Computed values

crystal  space group  system  functional  remark  highest-frequency Γ mode without LO–TO splitting [cm⁻¹]  lab value
TiO₂ (titanium(IV) oxide)  Pnma  -  PBEsol  without LO-TO splitting  1006  TiO2 (rutile, P42/mnm): highest zone-centre phonon = 826 cm⁻¹ (single crystal, B2g mode)
Pb₇SnS₄Se₄  Cmmm  -  PET-MAD-S 1.6 (machine-learned potential)  without LO-TO splitting  212  -
ZnGeN₂ (zinc germanium dinitride)  R3m  pressurized to 12 GPa  PBE  without LO-TO splitting  787  ZnGeN2 (Pna21) at ambient pressure: highest zone-centre phonon = 785.9 cm⁻¹ (single crystal, polarized micro-Raman)
ordered W₀.₂₅Mo₀.₇₅S₁.₂₅Se₀.₇₅  Pm  -  GFN1-xTB (tight binding)  doubtful: it relaxed to a cell whose proportions differ from the given one's by over 8%; without LO-TO splitting  404  -